PBE run on Sn₂LaKO₆ [Fm3̄m] finished: calculated band gap = 1.07 eV
WC run on nickel [I4/mmm], under 4 GPa pressure finished: calculated band gap = 0.00 eV [measured: Ni (phase not stated) at ambient pressure: band gap 0 eV (a metal, no gap)]
HSE06@PBE run on strontium magnesium tungstate [I4/m] finished: calculated band gap = 4.85 eV [measured: optical gap 3.6 eV (at room temperature, from the onset of optical absorption)]
PBE run on SnTiBa₂O₆ [Pmm2] (remark: doubtful) finished: calculated band gap = 1.66 eV
HSE06 run on Sr2ZrTiO6 [Pmm2] finished: calculated band gap = 4.05 eV
LDA run on PtHfSSe₃ [Pm] (remark: doubtful: the gap is so narrow that the bands may be crossed or inverted) finished: calculated band gap = 0.14 eV
r2SCAN run on copper zinc tin selenide [Fmm2] finished: calculated band gap = 0.00 eV [measured: Cu2ZnSnSe4 (I-4): band gap 1.0 eV (direct)]
HSE06 run on zinc blende cadmium(II) telluride [F4̄3m], uniaxially strained by +0.8% along [001] finished: calculated band gap = 1.44 eV [measured: unstrained CdTe (zinc blende, F-43m): band gap 1.5 eV]